First-principles data

## BC2N (space group No. 17)
r2SCAN+D4 results
magnetic moment per atom: 0.00 μ_B/atom

## PtAu2Te6 (space group No. 162)
r2SCAN+rVV10 results
magnetic moment per atom: 0.00 μ_B/atom

## Ba3Nb10O20 (space group No. 10)
r2SCAN, from the optical spectrum results
Drude plasma frequency: 2.02 eV

## Rb2AgP (space group Cmcm), start: r²SCAN
derived from G₀W₀@r2SCAN results
calculated absolute offset of the G₀W₀ energy gap Eg from 2.3 eV: 0.21 eV

## ErOCl (space group No. 166), temperature: 300
Boltzmann equation in r2SCAN+rVV10 results
Tr(κL)/3 at room temperature from DFT (r2SCAN) and the Boltzmann transport equation: 13.93 W m⁻¹ K⁻¹
minimum over directions of the lattice thermal conductivity κl at room temperature from r2SCAN Boltzmann transport: 1.71 W m⁻¹ K⁻¹
lattice thermal conductivity anisotropy κ_max/κ_min at room temperature (dispersion-corrected r2SCAN): 11.7

## Ac3CuCl3 (space group No. 221)
r2SCAN+rVV10 results
magnetic moment per atom: 0.00 μ_B/atom

## CdSb2O6 (space group No. 162)
r²SCAN results
clamped-ion permittivity ε∞ computed with the r2SCAN functional: 3.83

## MgGeF6 (space group R-3)
r²SCAN results
cell volume per atom: 11.9 Å3/atom

## sodium borofluoride (space group No. 88)
r²SCAN results
cell volume per atom: 10.7 Å3/atom
experiment: NaBF4 (Cmcm): volume = 12.11 Å³/atom (diffraction)

## AuIn (space group No. 194)
r²SCAN results
r2SCAN resistivity of a square wire of width 8 nm at room temperature: 22.7 μΩ-cm

## thallium nickelate (space group No. 14)
r2SCAN+U results
cell volume per atom: 10.7 Å3/atom
experiment: volume = 10.66 Å³/atom (diffraction)

## TcRh2 (space group R-3m)
r²SCAN results
magnetic moment per atom: 0.00 μ_B/atom

## BeO (space group I4/m)
r²SCAN results
magnetic moment per atom: 0.00 μ_B/atom

## OsIr3PtBe3 (space group No. 99)
time-dependent r2SCAN results
main peak position of the TDDFT energy-loss function: 28.6 eV

## AgGaSe2 (space group P-4m2)
r2SCAN+rVV10 results
formation enthalpy: -0.48 eV per atom
experiment: AgGaSe2 (I-42d): formation enthalpy = -239.4 kJ/mol, or -0.6203 eV/atom (298 K, EMF)

## YBeB (space group No. 194)
r²SCAN results
formation enthalpy: -0.25 eV per atom

## marcasite-type ruthenium diphosphide (space group No. 58)
r2SCAN, fully quasi-harmonic results
fully quasi-harmonic mean linear thermal expansivity at room temperature computed with r2SCAN: 5.2 ×10⁻⁶ K⁻¹

## NaAuTe (space group No. 194), element: Na
r2SCAN+rVV10 results
vdW-corrected r2SCAN ω_min over optical modes at Γ and cell-doubling modes: -13 1/cm

## Ba2Ru2B2H (space group No. 115)
GGA-PBEsol results
cell volume per atom: 20.6 Å3/atom

## LiBeSi (space group No. 187)
r²SCAN results
cell volume per atom: 12.8 Å3/atom

## NaCuSe (space group No. 194)
a learned potential, Reuss's bound at 300 K, on a structure that the potential relaxed and DFT didn't results
Reuss bulk modulus at room temperature from a machine-learning interatomic potential: 32.6 GPa

## cinnabar-type mercury(II) selenide
r2SCAN+D4 results
static k value: 21.2
experiment: HgSe (phase not stated): static permittivity = 25.6 (298 K, 10 kHz to 1 MHz)

## BiPtTe (space group No. 198)
anisotropic Eliashberg theory in PBEsol results
anisotropic Eliashberg Tc: 1.2 K
experiment: BiPtTe (pyrite type): superconducting temperature = 1.15 K

## Ca2ZnN2 (space group I4/mmm)
r²SCAN results
vertical energy spacing from the valence band edge to the next band below: 0.00 eV
minimum energy separation to the next conduction band for states near the CBM: 2.87 eV
minimum VB1–VB2 splitting over states near the VBM: 0.00 eV